DFT results

According to r2SCAN, Zr3YKCs8Sb8 (C2) has an energy of formation of -0.74 eV/atom. At the r2SCAN+rVV10 level, Ga2ZnSiN4 (I-42m) shows a net moment of 0.00 μB/atom. Experiment gives Fe2O3 (Pna21) a formation enthalpy of -797.9 kJ/mol, or -1.654 eV/atom (acid solution calorimetry). At the r2SCAN+U level, ε-ferric oxide shows an energy of formation of -1.67 eV/atom. According to r2SCAN+rVV10, the (210) facet of Sn5O6 (P21/c) has a surface energy of 0.64 J/m2. At the r2SCAN+U level, MgNiO2 (R-3m) (temperature: 300, grain: 20) shows a share of the heat-carrying phonons' scattering that is by four-phonon collisions at 300 K by the Boltzmann equation in r2SCAN+U of 5.9 % and a free path beyond which half of the heat is carried at 300 K by the Boltzmann equation in r2SCAN+U of 47.2 nm. At the r2SCAN level, SnPb3Ra4 (Pmm2) shows a net moment of 0.00 μB/atom. According to r2SCAN+rVV10, Sn3S4 (Pm-3m) has a net moment of 0.00 μB/atom. According to r2SCAN, NdB2C (Pbam) has a phonon-limited resistivity at 300 K of 36.9 μΩ cm. At the Boltzmann equation in r2SCAN+rVV10 level, W7MoTe16 (Pm) (remark: relaxed again to an a axis 9% shorter than its try's) shows a mean width of the phonons, as a share of their frequency, at 300 K by the Boltzmann equation in r2SCAN of 0.70 %. At the r2SCAN level, Fe4CoTe4 (Pmm2) shows an energy of formation of -0.10 eV/atom. At the r2SCAN level, the (110) facet of Re2MoTa (Fm-3m) shows a work function of 4.75 eV. According to PBEsol, La5CuCd2 (I4/mcm) has a calculated band gap of 0.00 eV. According to r2SCAN, Zn2HgSb3 (P21/c) has a shear modulus of 25 GPa and a Young's modulus of 65 GPa. At the HSE06 level, ZnSr2As2 (Ibam) shows a calculated band gap of 1.12 eV. According to r2SCAN, K3Na2AlGe2S8 (P1) has a volume of 26.9 Å³/atom. When GeSb2Te4 (stable, layered, R-3m) is measured, the density is 6.467 g/cm³ (calculated from lattice parameters). At the r2SCAN+rVV10 level, GeSb2Te4 (GST124) (C2/m) shows a density of 6.19 g/cm³, an energy above competing phases of 6 meV/atom and a cohesive energy of 2.92 eV/atom.